{"compound": "Ga1 In2 P3", "space_group": "I-4m2, no. 119", "system": "-1% (110) biaxial strain", "method": "DFT-PBEsol", "calculated min. direct gap [eV]": 0.774}
{"compound": "cubic LaAlO3", "system": "+1.6% axial strain in the [111] direction", "method": "GW (G0W0 from PBE)", "calculated min. direct gap [eV]": 4.882, "measured": "unstrained LaAlO3 (R-3c): band gap 5.6 eV (single crystal, optical measurement)"}
{"compound": "Pb3Sn3S5Se", "space_group": "Cm", "system": "-4.5% biaxial strain in the (001) plane", "method": "DFT (r2SCAN)", "calculated min. direct gap [eV]": 0.416}
{"compound": "alpha-quartz SiO2", "space_group": "P3221, no. 154", "system": "+0.75% axial strain in the [0001] direction", "method": "HSE06@PBE", "calculated min. direct gap [eV]": 7.951, "measured": "unstrained SiO2 (P42/mnm): optical gap 8.75 eV (single crystal, 290 K, optical absorption threshold)"}
{"compound": "Al1 Ga3 O6", "space_group": "R3, no. 146", "system": "+1.6% (0001) biaxial strain", "method": "DFT-PBEsol", "calculated min. direct gap [eV]": 3.189, "measured": "Al0.5Ga1.5O3 (alloy, monoclinic beta, C2/m): band gap 5.15 eV (film, XPS energy loss onset)"}
{"compound": "C1 O4 Si1", "space_group": "C2, no. 5", "system": "external pressure of 5 GPa", "method": "PBE0@PBE", "calculated min. direct gap [eV]": 7.765}
{"compound": "CdI2-type HfS2", "method": "GW (G0W0 from LDA)", "calculated min. direct gap [eV]": 2.869}
{"compound": "Ga1 N2 Sc1", "space_group": "P3m1, no. 156", "system": "in the unit cell of GaAlN2", "method": "hybrid DFT (HSE06)", "calculated min. direct gap [eV]": 4.561}